DFT results

Q: What does CHGNet 0.3.0 (machine-learned potential) give for La2Pd2Ag (Cmmm)?
A: The volume per atom is 24.9 A^3/atom.

Task: estimate the GGA-PBEsol result for triclinic NbMoWPt2Si6 (P1, #1).
Answer: volume per atom 14.3 A^3/atom

Q: What does r²SCAN give for hexagonal Sr4Cu4AsPBi2 (P-6m2, #187)?
A: The volume per atom is 24.8 A^3/atom.

Measurements on NiGe (Pnma) find a volume of 13.40 Å³/atom (diffraction).
Task: estimate the GGA-PBEsol result for hexagonal NiGe (P6_3/mmc, #194).
Answer: volume per atom 13.6 A^3/atom

In the lab, unstrained MgTiO3 (R-3) shows a volume of 10.25 Å³/atom (diffraction).
Task: estimate the HSE result for lithium niobate-type MgTiO3 (+2% biaxial strain parallel to (0001)).
Answer: volume per atom 10.4 A^3/atom

Task: estimate the r²SCAN result for trigonal Ta3Cr2Mo4 (P-3m1, #164) (ε_[1-100] = +1.5%, uniaxial).
Answer: volume per atom 15.5 A^3/atom

Task: estimate the GGA-PBEsol result for orthorhombic TaNbNi2Si2 (Pmn2_1, #31).
Answer: volume per atom 13.2 A^3/atom

Q: What does r²SCAN give for tetragonal Rb3AlF6 (I4/mmm, #139)?
A: The volume per atom is 18.0 A^3/atom.

As measured, Ba2CdTe3 (Pnma) has a volume of 37.20 Å³/atom (293 K, diffraction).
Q: What does GGA-PBEsol give for Ba2CdTe3 (Pnma)?
A: The volume per atom is 36.2 A^3/atom.

Experimentally, unstrained ZrB2 (P6/mmm) has a volume of 10.18 Å³/atom (diffraction).
Q: What does LDA give for AlB2-type ZrB2 (P6/mmm) (-2% uniaxial strain along [0001])?
A: The volume per atom is 9.7 A^3/atom.

Task: estimate the SevenNet-0 (machine-learned potential) result for tetragonal Co2FeB2 (P4/mbm, #127).
Answer: volume per atom 8.6 A^3/atom

As measured, AlN (P63mc) has a volume of 10.43 Å³/atom (diffraction).
Q: What does GGA-PBEsol give for cubic AlN (F-43m, #216)?
A: The volume per atom is 10.5 A^3/atom.

Task: estimate the TM result for cubic BaSrLaFeO6 (F-43m, #216) (remark: not the ground state).
Answer: volume per atom 14.5 A^3/atom

Measurements on C7H9NO2S (P1) find a volume of 10.14 Å³/atom (295 K, diffraction).
Task: estimate the PET-OMAD-S+D3(BJ) (machine-learned potential) result for triclinic C7H9NO2S (P1, #1).
Answer: volume per atom 9.2 A^3/atom

Task: estimate the r²SCAN result for Ni6AlTe2 (I4mm) (+1.5% uniaxial strain along [001]).
Answer: volume per atom 14.4 A^3/atom

Q: What does PET-OMAD-S (machine-learned potential) give for cubic Cu4Al (P2_13, #198) (+1% biaxial strain parallel to (110))?
A: The volume per atom is 12.2 A^3/atom.